Computed values

* Cs2KIn4B4N4 in P-6m2: r²SCAN+rVV10 compression modulus 41 GPa
* Co3GeMn2 in P-3m1, #164, (11-20)-oriented surface: r2SCAN work function φ 4.49 eV
* CuO4Re in Cmcm, #63: r²SCAN+U E_form -1.53 eV per atom
* NaW2Si5P7 in P2/m: r2SCAN volume 19.4 A^3/atom
* beta-HfMo2O8 in C2/c, #15: HSE06 calculated smallest direct band-gap energy Eg,dir 4.45 eV, calculated Eg^SOC 4.38 eV
* MnS35W18 in P3m1, #156: r²SCAN+rVV10 E_form -0.86 eV per atom
* Gd2MgO6Zr in R3, #146: HSE06 high-frequency relative permittivity 3.89, lowest zone-centre optical mode frequency 123 1/cm, max. Gamma-point phonon frequency (incl. LO/TO splitting) 685 1/cm
* ordered Mg0.2Zn0.8O in P2_1, #4: HSE06 calculated electronic band gap 3.09 eV; vs experimental value: Mg0.2Zn0.8O (wurtzite, P63mc): band gap 3.58 eV (film, 300 K, UV-Vis transmittance and reflectance)